tetragonal Ti$_4$RhPd (P4/mmm)
functional: PBEsol
volume per atom: 15.2 Å³/atom

TiAs2O6F2 (P-3)
functional: LDA
remark: doubtful: it includes the strain energy of another functional's geometry
heat of formation: -2.08 eV/atom

tetragonal Pb$_2$SnSSe$_2$ (I4mm)
functional: r2SCAN
m$_h$* (harmonic average over directions): 0.299 m_0

trigonal Al$_6$PAs$_5$ (P3m1)
functional: PBEsol
heat of formation: -0.45 eV/atom

rhombohedral YGaF$_6$ (R$\bar{3}$)
functional: PBEsol
frequency of the lowest Γ-point optical mode (negative values denote imaginary frequencies): 46.94 cm-1
mean clamped-ion dielectric constant: 2.105
directionally averaged long-wavelength refractive index: 1.451
extraordinary minus ordinary refractive index: 0.002

tetragonal CdGa$_2$O$_4$ (P$\bar{4}$2m)
functional: r2SCAN
frequency of the lowest Γ-point optical mode (negative values denote imaginary frequencies): 86.84 cm-1

rhombohedral Na$_2$TaBiO$_6$ (R3), +1.6% biaxial strain in the (0001) plane, other dimensions held
functional: r2SCAN
frequency of the lowest Γ-point optical mode (negative values denote imaginary frequencies): 16.99 cm-1
mean clamped-ion dielectric constant: 5.328
directionally averaged long-wavelength refractive index: 2.308

monoclinic Y$_2$H$_2$SeS$_3$ (Pm)
functional: optB88-vdW
theoretical bandgap energy: 1.88 eV

hexagonal BaF$_2$ (P$\bar{6}$2m)
functional: r2SCAN
theoretical lowest direct band-gap energy E$_{dir}$: 7.085 eV
experimental value: BaF2 (Fm-3m): smallest direct gap 11.0 eV (far-UV reflectance)

rhombohedral ordered Mg$_{0.25}$Hg$_{0.25}$Zn$_{0.5}$S (R3m)
functional: r2SCAN+rVV10
electron effective mass m*: 0.18 m_0

orthorhombic LaSi$_5$ (Immm)
functional: r2SCAN
density of states N(E) averaged over approximately E$_F$ ± 0.4 eV: 0.423 states/eV per atom
highest Γ-point phonon frequency of the simulation cell: 405.0 cm-1

trigonal ordered W$_{0.75}$Mo$_{0.25}$S$_{0.75}$Se$_{1.25}$ (P3m1), -2% biaxial strain in the (0001) plane
functional: PET-OMAD-S+D3(BJ) (machine-learned potential)
frequency of the lowest Γ-point optical mode (negative values denote imaginary frequencies): 21.89 cm-1

hexagonal Ru$_5$Ni (P$\bar{6}$m2), +2.4% uniaxial strain along [1-100]
functional: r2SCAN
average lateral strain: -0.580 %

orthorhombic BaCu$_4$As$_2$ (Cmmm)
functional: r2SCAN
volume per atom: 18.5 Å³/atom
experimental value: BaCu4As2 (R-3m): volume 18.09 Å³/atom (diffraction)

TaCoAl (Imma)
functional: PBEsol
compression modulus: 211 GPa

tetragonal AgAlTe$_2$ (I$\bar{4}$2d), at 8 GPa
functional: MN12-SX
theoretical lowest direct band-gap energy E$_{dir}$: 2.341 eV
experimental value: AgAlTe2 (chalcopyrite, I-42d) at ambient pressure: band gap 2.2 eV